Calculated properties

1. CeOPPt in P4/nmm, tetragonal: PBEsol+SOC average DOS within approximately ±0.2 eV of the Fermi level 1.173 states/eV per atom
2. Ge3SSn3Te5 in Cm, monoclinic: DFT (PBEsol) unit-cell parameter a 22.10 Å, unit-cell edge length b 4.239 Å, unit cell dimension c 7.458 Å, ρ_calc 6.269 g/cc, average nearest-neighbor distance ⟨d_NN⟩ 2.826 Å, conventional-cell β 109.4 deg
3. CuO6Ta2 in Cmmm, orthorhombic: PET-OMat-S (machine-learned potential) volume 11.8 Å³ per atom
4. HfTe2 in P63mc, hexagonal: vdW-DF3-opt2 average DOS within approximately ±0.2 eV of the Fermi level 0.294 states/eV per atom
5. N2OTaY in Fmmm, orthorhombic: SCAN (remark: doubtful: it includes the strain energy of another functional's geometry) ΔH_f -2.15 eV atom⁻¹
6. Sb3Se3O2 in I4/mmm: rev-vdW-DF2 volume 21.3 Å³ per atom
7. AlGaNb2O8 in Cm, monoclinic: HSE12s calculated minimum direct energy gap 5.603 eV
8. Cl3Mo in Pm-3m, cubic: DFT (PBEsol) (remark: doubtful: two programs disagree under PBEsol) reflectance (589 nm) 34.53 %, index of refraction at 589 nm 0.321, optical extinction coefficient at a wavelength of 589 nm 0.465, optical extinction coefficient at a wavelength of 193 nm 0.911
9. CO2 in Pnma, orthorhombic: PET-MAD-S 1.6+D3(BJ) (machine-learned potential) (remark: without LO-TO splitting) highest phonon wavenumber at q = 0 (without LO–TO splitting) 2330 cm⁻¹ [experiment: CO2 (alpha-CO2 (cubic), Pa-3): highest zone-centre phonon 2344 cm⁻¹ (film, 65 K, infrared transmission spectroscopy)]
10. Ag2AsF5O in Imm2, orthorhombic, -1% biaxial strain in the (001) plane: hybrid DFT (HSE06) calculated minimum direct energy gap 3.316 eV, optical transition energy (median) 13.09 eV, energy relative to the unstrained structure 0.874 meV/atom, avg. in-plane stress (+ = tension) -0.575 GPa
11. CaPb2SrTe4 in Imma, orthorhombic, Imma order with 62% unlike pairs: hybrid DFT (HSE06) energy relative to the P2/m ordering -9.720 meV/atom
12. O6TeW in P-3, trigonal: evGW0@r²SCAN calculated bandgap 3.16 eV